Simulation summary

Task: estimate the r²SCAN result for Ta2SnMnO8 [C2/m] (spin-polarized, FM).
Answer: largest on-site spin moment 4.513 Bohr magnetons

Q: What does PBEsol give for RuLaBa2O6 [R-3]?
A: The largest on-site spin moment is 1.945 Bohr magnetons.
In the lab, RuLaBa2O6 (P-1) shows an ordered moment of 1.96 μB (powder, for Ru, neutron diffraction).

Q: What does HSE06 give for TiBaLiH6 [F-43m]?
A: The largest on-site spin moment is 0.788 Bohr magnetons.

Q: What does LDA give for MoBaP2O8 [C2/m] (+2% (001) biaxial strain, out-of-plane dimension fixed)?
A: The largest on-site spin moment is 1.554 Bohr magnetons.
In experiments on unstrained MoBaP2O8 (monoclinic yavapaiite-type, C2/m), the ordered moment is 1.42 μB (for Mo, 1.5 K, neutron powder diffraction).

Q: What does HSEsol give for WMnSrBaO6 [F-43m]?
A: The largest on-site spin moment is 4.516 Bohr magnetons.

Task: estimate the PBE+U result for FeNa6O4 [P63mc].
Answer: largest on-site spin moment 4.080 Bohr magnetons

Q: What does PBE give for NiHfAs [Pnma]?
A: The largest on-site spin moment is 0.000 Bohr magnetons.

Task: estimate the PBE result for Co13Zr2YC2 [P6/mmm].
Answer: largest on-site spin moment 1.500 Bohr magnetons

Task: estimate the r²SCAN result for NiMn2Ba2F10 [C2/m].
Answer: largest on-site spin moment 4.610 Bohr magnetons

Task: estimate the r²SCAN result for Na2MnF6 [Fm-3m].
Answer: largest on-site spin moment 2.776 Bohr magnetons

Task: estimate the PBEsol result for Zn5Ce [P6/mmm] (+1.2% equibiaxial strain in (11-20)).
Answer: largest on-site spin moment 0.488 Bohr magnetons, total energy per atom referenced to zero strain 1.797 meV per atom and mean in-plane stress σ_∥ (positive = tensile) 1.718 GPa

Task: estimate the r²SCAN result for VCs2O3 [Cmcm].
Answer: largest on-site spin moment 1.040 Bohr magnetons

Task: estimate the PBE result for CoTaSi2 [Pnma].
Answer: largest on-site spin moment 0.000 Bohr magnetons

Task: estimate the LDA result for VTi2HfO8 [Cmmm] (+1.6% equibiaxial strain in (010)).
Answer: largest on-site spin moment 0.811 Bohr magnetons and mean in-plane stress σ_∥ (positive = tensile) 9.720 GPa

Q: What does PBE give for Co11Mn2V2Ge5 [R-3m]?
A: The largest on-site spin moment is 3.180 Bohr magnetons.

Task: estimate the PBE result for Mn7Ni6Ga13 [R-3m].
Answer: largest on-site spin moment 2.790 Bohr magnetons

Q: What does PBE+U give for Sr2FeB6O12 [P-1]?
A: The largest on-site spin moment is 3.770 Bohr magnetons.

Q: What does PBE0 give for Fe2CdO4 [I41/amd]?
A: The largest on-site spin moment is 4.208 Bohr magnetons.

Task: estimate the PBE+U result for Ir9Gd4Ge5 [R-3m].
Answer: largest on-site spin moment 6.900 Bohr magnetons

Q: What does PBEsol give for NiNaRbF4 [I4mm]?
A: The largest on-site spin moment is 1.704 Bohr magnetons.

Q: What does r²SCAN give for Mn2PI [Cm]?
A: The largest on-site spin moment is 4.078 Bohr magnetons.

Q: What does PBE+U give for CrMn6SbO12 [C2/m]?
A: The largest on-site spin moment is 4.010 Bohr magnetons.

Q: What does PBE+U give for Gd2GeAs2 [Ibam]?
A: The largest on-site spin moment is 6.910 Bohr magnetons.

Q: What does HSE06 give for Fe2Sr3O5Br2 [I4/mmm] (+1.5% equibiaxial strain in (001)) (remark: not the ground state)?
A: The largest on-site spin moment is 3.915 Bohr magnetons.
Experimentally, unstrained Fe2Sr3O5Br2 (I4/mmm) has an ordered moment of 4.07 μB (for Fe, 2 K, neutron powder diffraction).

Q: What does PBE give for Al3Cr12Hf [P4/mmm]?
A: The largest on-site spin moment is 2.240 Bohr magnetons.

Q: What does PBE+U give for LiCr2Ga3O8 [R3m]?
A: The largest on-site spin moment is 2.970 Bohr magnetons.

Q: What does PBEsol give for Al2NdBO6 [R32] (remark: not the ground state)?
A: The largest on-site spin moment is 2.796 Bohr magnetons.

Task: estimate the PBE+U result for V2MgC4O12 [C2].
Answer: largest on-site spin moment 1.900 Bohr magnetons

Task: estimate the r²SCAN result for RbCr3F10 [Pmma].
Answer: largest on-site spin moment 2.860 Bohr magnetons

Task: estimate the PBE result for VSe [Cmcm].
Answer: largest on-site spin moment 2.125 Bohr magnetons

Q: What does r²SCAN give for Ba3Ru2MnO9 [P63/mmc]?
A: The largest on-site spin moment is 4.330 Bohr magnetons.

Task: estimate the PBEsol result for cubic CsMnF3 [Pm-3m] (remark: not the ground state).
Answer: largest on-site spin moment 4.211 Bohr magnetons
As measured, it has an ordered moment of 4.77 μB (for Mn, 10 K, neutron powder diffraction).